DFT results

When In₄AlP₅ [R3m] (uniaxial strain ε = +2% along [0001]) is calculated with r2SCAN+rVV10, the computed lowest direct bandgap is 1.268 eV. Measurements on Al0.2In0.8P (P63mc) find a band gap of 1.8 eV (nanostructure, 300 K, broad cathodoluminescence peak assigned to the shell).

We ran HSE06@PBE on Li₂TaNbO₆ [R3] (pressure: 6 GPa) and found that its computed lowest direct bandgap is 5.656 eV.

When Si2N2O [Cmc21] (-3% biaxial strain in the (001) plane, other dimensions held) is calculated with HSE06@PBE, the computed lowest direct bandgap is 7.248 eV.

We ran GGA-PBEsol on Zn₂SSe [P4̄m2] and found that its computed lowest direct bandgap is 1.546 eV.

We ran GW (G0W0 from PBE) on wurtzite ZnS (biaxially strained by -1.5% in the (0001) plane, cell otherwise fixed) and found that its computed lowest direct bandgap is 3.298 eV. Experiment gives unstrained ZnS (2H, P63mc) a band gap of 3.91 eV (2 K, gap at Gamma).

When KLiNb₂S₆ [R32] is calculated with HSE06@PBE (remark: doubtful: the gap is so narrow that the bands may be crossed or inverted), the computed lowest direct bandgap is 0.032 eV.

When LiSbTe₂ [R3̄m] is calculated with r²SCAN, the computed lowest direct bandgap is 0.967 eV.

We ran GGA-PBEsol on LiBPbO₄ [I4̄] (in the LiBGeO₄ lattice) and found that its computed lowest direct bandgap is 2.037 eV.

We ran HSE06@PBE on LaTaN₂O [Fmmm] (uniaxial strain ε = +1% along [010]) and found that its computed lowest direct bandgap is 1.861 eV. As measured, unstrained LaTaN2O (alloy, Imma) has a band gap of 2.0 eV (optical measurement).

We ran GGA-PBE on HfSnGe₂O₈ [Cm] and found that its computed lowest direct bandgap is 2.503 eV.

We ran GGA-PBEsol on PbSi₅C₆ [P3m1] (remark: doubtful: the gap is so narrow that the bands may be crossed or inverted) and found that its computed lowest direct bandgap is 1.014 eV.

We ran HSE on RbMg2AsSe [I-4m2] (-1.5% biaxial strain in the (001) plane) and found that its computed lowest direct bandgap is 1.586 eV.

We ran PBE0 on HgCdSe₂ [P3m1] and found that its computed lowest direct bandgap is 1.029 eV.

When a 2D sheet of HfS₂ is calculated with revPBE, the computed lowest direct bandgap is 1.993 eV.

We ran HSE06@PBE on MgPbGe2N4 [Cm] (at 7.5 GPa) and found that its computed lowest direct bandgap is 2.370 eV.

When BiInO₃ [R32] is calculated with PBE0@PBE, the computed lowest direct bandgap is 3.523 eV.

We ran revTPSS on TaVO₅ [Pm] (in the TaNbO₅ lattice) and found that its computed lowest direct bandgap is 0.990 eV.

When BaSr₂Ti₃O₉ [P3̄m1] is calculated with HSE, the computed lowest direct bandgap is 3.478 eV.

We ran DFT-LDA on KAgBrI [R3m] (at 0.5 GPa) and found that its computed lowest direct bandgap is 2.282 eV.

When a 2D sheet of ZrSSe (+1% equibiaxial in-plane strain) is calculated with HSE06@PBE, the computed lowest direct bandgap is 2.350 eV.

We ran HSEsol on niningerite (MgS) (uniaxial strain ε = -1% along [001]) and found that its computed lowest direct bandgap is 4.883 eV.

We ran WC on SnSiO4 [C2221] (+2% biaxial strain in the (001) plane, other dimensions held) and found that its computed lowest direct bandgap is 3.069 eV.

When Cs2MgH2F2 [I4/mmm] (+3% uniaxial strain along [001]) is calculated with GW (G0W0 from PBEsol), the computed lowest direct bandgap is 6.141 eV.

When argutite (GeO₂) (pressure: 12 GPa) is calculated with GW (G0W0 from PBE), the computed lowest direct bandgap is 4.810 eV. In experiments on GeO2 (rutile, P42/mnm) at ambient pressure, the band gap is 4.68 eV (10 K, optical absorption).